Computed values

With HSE06, we obtain for SnGe4SeTe4 (I4/mmm) a calculated band gap of 0.40 eV. Calculations on BiCs2F6Rb (Fm-3m) with HSE06 yield a calculated band gap of 6.07 eV. Calculations on L12 Fe3Al (Pm-3m) with EAM (force field) yield a polycrystalline shear modulus in the Voigt-Reuss-Hill approximation of 33.36 GPa, a VRH Young's modulus of 89.82 GPa, a second-order elastic constant C11 of 120.1 GPa, a second-order elastic constant C12 of 85.87 GPa, a second-order elastic constant C44 of 52.07 GPa and a Poisson's ratio (Voigt–Reuss–Hill average) of 0.346. In experiments on Fe3Al (D03, Fm-3m), the Young's modulus is 141 GPa (298 K). Calculations on C2MgNa2O6 (R-3) with r²SCAN yield a m_e* of 1.22 m0. With PBEsol, we obtain for YScSe2O6F2 (Pm) (+1.6% biaxial strain in the (010) plane) a harmonic mean of the directional hole effective masses of 1.975 m0, a ΔE vs. the undeformed cell of 3.598 meV/atom and an average of the two in-plane principal stresses (tension taken as positive) of 2.447 GPa. Calculations on HfPt2Se5Te (P3m1) (biaxially strained by -0.75% in the (0001) plane) with r2SCAN+rVV10 yield a volume of 23.3 Å³/atom. With SCAN, we obtain for Cs2O (Pnma) a volume of 30.4 Å³/atom. As measured, Cs2O (R-3m) has a volume of 33.10 Å³/atom (diffraction). With SOGGA11, we obtain for Pt2CoPdNi4Si4 (Amm2) a heat of formation of -0.51 eV/atom.